DFT results

Calculations on Sn3S2Se4 [P3m1] (+1.5% uniaxial strain along [1-100]) with PBE+D3(BJ) yield a theoretical smallest valence-to-conduction band gap at the same k-point of 0.871 eV.

With r2SCAN meta-GGA, we obtain for Sn$_{3}$Ge$_{4}$Te$_{7}$ [C2/m, no. 12] ((010) in-plane biaxial strain of +3%) (remark: doubtful: the gap is so narrow that the bands may be crossed or inverted) a theoretical smallest valence-to-conduction band gap at the same k-point of 0.187 eV.

Calculations on trigonal GST-225 ((0001) in-plane biaxial strain of -2.4%, no out-of-plane cell relaxation) with rVV10 yield a theoretical smallest valence-to-conduction band gap at the same k-point of 0.263 eV. As measured, unstrained Ge2Sb2Te5 (hexagonal, P-3m1) has an optical gap of 0.5 eV.

With DFT-LDA, we obtain for Y4PO4I [C2/m] a theoretical smallest valence-to-conduction band gap at the same k-point of 0.625 eV.

With HSE06@PBE, we obtain for HfWO$_{5}$ [C2, no. 5] a theoretical smallest valence-to-conduction band gap at the same k-point of 4.302 eV.

With HSE06+D3(BJ)-ATM, we obtain for Ba$_{2}$BiTaO$_{6}$ [C2/m, no. 12] a theoretical smallest valence-to-conduction band gap at the same k-point of 3.548 eV. In experiments on Ba2BiTaO6 (R-3), the band gap is 3.2 eV (film, 40 nm, optical absorption).

Calculations on nantokite (cuprous chloride) ((110) in-plane biaxial strain of -0.75%) with HSE06 hybrid DFT yield a theoretical smallest valence-to-conduction band gap at the same k-point of 2.343 eV. Experiment gives unstrained CuCl (zincblende, F-43m) a band gap of 3.4 eV.

With DFT (PBEsol), we obtain for lithium niobate-type zinc metagermanate ((10$\bar{1}$0) in-plane biaxial strain of +2%) a theoretical smallest valence-to-conduction band gap at the same k-point of 1.358 eV.